DFT results

At the rev-vdW-DF2 level, trigonal WMoSe2Te2 in P3m1 shows a volume of 22.9 Å³/atom.

At the PET-OMat-S (machine-learned potential) level, orthorhombic TaWMo2P4 in Pmm2 (+1.6% biaxial strain in the (001) plane) shows a strain energy per atom of 9.998 meV per atom and a mean in-plane stress σ_∥ (positive = tensile) of 6.538 GPa.

According to PET-OMAD-S+D3(BJ) (machine-learned potential), 2H-gallium antimonide (+1% biaxial strain in the (0001) plane, other dimensions held) has a strain energy per atom of 2.257 meV per atom and a mean in-plane stress σ_∥ (positive = tensile) of 1.268 GPa.

According to GGA-PBEsol, monoclinic Ga3Al3As2Sb4 in Cm has a volume of 26.9 Å³/atom.

At the rev-vdW-DF2 level, trigonal W3ReS4Se4 in P3m1 shows a computed electronic band gap of 0.00 eV.

According to SCAN, trigonal ordered Al0.5Ga0.5N in P3m1 has a computed lowest direct bandgap of 3.341 eV.

According to GGA-PBEsol, hcp strontium in P6_3/mmc has a volume of 52.4 Å³/atom. In experiments on Sr (Fm-3m), the volume is 56.32 Å³/atom (diffraction).

According to GGA-PBE, HfSnS4 in Imma has a ΔE_f of -0.92 eV/atom.

At the PET-MAD-S 1.6 (machine-learned potential) level, ZrWO5 in I4mm shows a lowest zone-center optical phonon frequency (negative if imaginary) of -172.4 cm^-1.

At the PET-OMat-S (machine-learned potential) level, CuPt-ordered In0.5Ga0.5Sb (+1.5% biaxial strain in the (0001) plane, other dimensions held) (remark: without LO-TO splitting) shows an ω_max(Γ) of 186 cm^-1.

According to GGA-PBEsol, TaHfSi2 in Pmmn has a DOS within ~0.2 eV of E_F of 0.415 states/eV per atom.

According to GGA-PBE, trigonal PbGe2Te3 in P-3m1 has a volume of 29.6 Å³/atom.

According to MACE-MPA-0 (machine-learned potential), hexagonal ordered Sn0.5Ge0.5 in P6_3/mmc has a volume of 25.1 Å³/atom.

At the LDA level, rock-salt scandium nitride in Fm-3m shows an incompressibility of 224 GPa. When ScN (Fm-3m) is measured, the bulk modulus is 221 GPa (powder, synchrotron XRD in a diamond anvil cell to 53.9 GPa).

According to GGA-PBEsol, cubic K2NaSbCl6 in Fm-3m has a computed electronic band gap of 2.96 eV.

According to WC, monoclinic HgBe5Te6 in Cm (remark: doubtful: it includes the strain energy of another functional's geometry) has a ΔE_f of -0.31 eV/atom.

According to GGA-PBE, monoclinic MgZn2O3 in Cm (Cm order with 50% unlike pairs) (remark: doubtful: it includes the strain energy of another functional's geometry) has a ΔE_f of -1.77 eV/atom.

According to GGA-PBEsol, cubic TiCoBi in F-43m has a harmonic mean of the directional hole effective masses of 0.672 m0, a Hill-averaged shear modulus G_H of 61.99 GPa, an isotropic Young's modulus in the Voigt–Reuss–Hill (VRH) scheme of 162.1 GPa, a second-order elastic constant C11 of 251.7 GPa and a second-order elastic constant C12 of 84.22 GPa.

At the PBE+D3(BJ) level, trigonal WSTe in P-3m1 shows a lattice constant a of 3.321 angstrom, a lattice constant c of 12.98 angstrom, a mass per unit volume of 9.202 g/cc and a mean NN distance of 2.523 angstrom.

At the HSE06@PBE level, monoclinic Mo4SSeTe6 in Pm shows a computed electronic band gap of 1.03 eV.

At the WC level, tetragonal ordered Hf0.75Zr0.25O2 in P-42m shows a conduction-band effective mass of 0.85 m0.

According to PET-OMat-S (machine-learned potential), tetragonal EuSrVO4 in I4mm (+2% uniaxial strain along [100]) has a strain energy per atom of 1.403 meV per atom and a longitudinal stress in uniaxial tension (+) or compression (−) of 1.720 GPa.

At the GFN1-xTB (tight binding) level, trigonal Bi5PSe3Te3 in P3m1 shows a second-order elastic constant C44 of 24.69 GPa and a Poisson's ratio from the Hill-averaged bulk and shear moduli of 0.378.

According to GGA-PBE, ScInAl4N6 in Cm (+3% biaxial strain in the (001) plane) has a computed lowest direct bandgap of 2.275 eV.

According to PET-OMat-S (machine-learned potential), trigonal ordered Sn0.0625Ge0.9375 in P3m1 has a volume of 24.7 Å³/atom.

At the GGA-PBE level, monoclinic PtNiGeSi in Pm (at 15 GPa) shows a volume of 13.4 Å³/atom.

According to r²SCAN, cubic Lu2AgTl in Fm-3m (at 6 GPa) has a volume of 22.3 Å³/atom.

At the PBE0@PBE level, monoclinic W2Mo2S3Te5 in Pm (remark: doubtful: the step to a band edge, which was taken from another method's bands, may not hold here) shows a computed lowest direct bandgap of 1.446 eV.

According to PET-OMat-S (machine-learned potential), CaZrPt6B in P4mm has a lowest zone-center optical phonon frequency (negative if imaginary) of 56.81 cm^-1.

At the r²SCAN level, tetragonal ordered InP0.2As0.8 in I-4m2 (+3% uniaxial strain along [110]) shows a volume of 28.2 Å³/atom.

According to GGA-PBEsol, a sheet of TaWS4 (+2.25% uniaxial strain in its plane, at right angles to a shortest lattice vector) has a lattice constant a of 3.215 angstrom, a unit-cell parameter b of 5.741 angstrom, a mean NN distance of 2.421 angstrom, an out-of-plane distance between the outermost atoms of 3.108 angstrom, a shortest W–X distance (X in the first shell) of 2.413 angstrom and a maximum distance from W to its first-shell neighbors of 2.426 angstrom.

According to PBE+U, monoclinic SrNiSe2O6 in C2/c has a magnetic moment of 0.20 Bohr magnetons per atom.